Simulation summary

According to PBEsol+D3(BJ), rhombohedral CdZnTe2 [R3m] (remark: doubtful: it includes the strain energy of another functional's geometry) has a formation energy of -0.17 eV atom⁻¹.
At the BLYP level, the (110) facet of zinc-blende AlN (15.5 Å thin film) shows a CBM depth below vacuum of 2.32 eV. Experimentally, AlN (phase not stated) has an electron affinity of 1.9 eV (clean surface, approximate).
At the PBE+D3 level, the (11-20) facet of rhombohedral In3GaP4 [R3m] (8.2 Å thin film) shows a theoretical Eg of 1.38 eV. In the lab, In0.75Ga0.25P (P63mc) shows a band gap of 1.6 eV (nanostructure, 10 K, photoluminescence assigned to band-to-band emission).
At the WC level, a (110)-oriented slab of VB (thickness: approx. 8 Å) shows an E_vac − EF of 4.38 eV.
According to DFT (r2SCAN), tetragonal GaAlTeO6 [P-42_1m] has a mh* (harmonic average over directions) of 1.378 mₑ, a G_VRH of 129.2 GPa, a modulus of elasticity (Hill average) of 324.6 GPa, an elastic tensor component C11 of 304.1 GPa and an elastic tensor component C12 of 172.8 GPa.
According to rev-vdW-DF2, the (110) facet of sphalerite ZnSe (6.0 Å thin film) (remark: doubtful: it includes the strain energy of another functional's geometry) has a specific surface energy of 0.51 J m-2. Measurements on it find a surface energy of 0.6 J/m² ((110) face, fracture energy, fracture experiments).
According to DFT (PBE), ScGaO3 [R-3] has a formation energy of -2.64 eV atom⁻¹.
According to DFT (PBE), a neutral V_{Hf} center (site 1 of 3) in monoclinic Hf3Zr3CN5 [Cm] (36-atom supercell, referenced to the pure elements) has a ΔEf of 4.71 eV.
At the hybrid DFT (HSE06) level, the (11-20) facet of rhombohedral Al2PAs [R3m] (9.9 Å thin film) shows a theoretical Eg of 1.54 eV.
According to PET-OMAD-S (machine-learned potential), the (11-20) facet of trigonal In3NP2 [P3m1] (3.9 Å thin film) has a specific surface energy of 0.49 J m-2.
At the DFT-LDA level, a Ga_{Al} center in hexagonal Ta3AlC2 [P6_3/mmc] (substituted fraction x = 1/8) shows a substitution energy of 0.02 eV.
According to MACE-MPA-0 (machine-learned potential), a neutral O vacancy (next to 1 Hf and 2 Zr) in HfTiZr2O8 [C222] (36-atom cell, from the pure elements) has a ΔEf of 5.96 eV.
At the PET-OMat-S (machine-learned potential) level, ThAg2 [P6/mmm] shows a formation energy of -0.18 eV atom⁻¹.
At the DFT (r2SCAN) level, a Ga_{Si} center (site 4 of 5) in monoclinic Co4NiSi10 [C2/m] (substituted fraction x = 1/30) shows a DOS near EF (about ±0.4 eV) of 0.281 states/eV per atom.
At the PBE0 level, a Si_{Al} center (site 1 of 2) in monoclinic ZnAl2Se2Te2 [C2] (10% Si doping) shows a theoretical largest gap near EF of 1.150 eV, a theoretical energy gap between occupied and unoccupied states of 0.967 eV, a net μ_spin per cell of 1 μ_B and a largest on-site spin moment of 0.137 μ_B.
At the SevenNet-0 (machine-learned potential) level, a neutral V_{Ca} center in rhombohedral Ca2NBr [R-3m] ((0001) biaxial strain ε = +2.25% (indexed on the ordered crystal's axes), 28 atoms per cell, elemental reference states) shows a ΔEf of 3.55 eV.